DFT results

- In<sub>2</sub>LiNaO<sub>4</sub> in I-4: r2SCAN+D3(BJ) E<sub>f</sub> -1.79 eV per atom
- CaAg2GeSi in I4mm: MACE-MPA-0 (machine-learned potential) bulk modulus 64 GPa
- Mg<sub>2</sub>O<sub>4</sub>Pd in Cmmm: r2SCAN+D3(BJ) low-frequency dielectric constant 8.7
- Na3TaSe4 in I-42m: r2SCAN+D3(BJ)-ATM (remark: doubtful) m<sub>h</sub>* (harmonic average over directions) 1.745 m_e
- CsMgP in P4/nmm: SCAN+rVV10 E<sub>f</sub> -0.80 eV per atom
- Al<sub>2</sub>ScZn in F-43m, on the lattice of Mg2ScZn: HISS+SOC calculated band-gap energy 0.00 eV
- Lu3RhNi2 in P4/mmm: HSE06 volume per atom 18.3 Å³/atom
- monoclinic Ba<sub>2</sub>BiO<sub>6</sub>Ta: HSE06 calculated band-gap energy 3.54 eV; vs experiment: Ba2BiO6Ta (R-3): band gap 3.2 eV (film, 40 nm, optical absorption)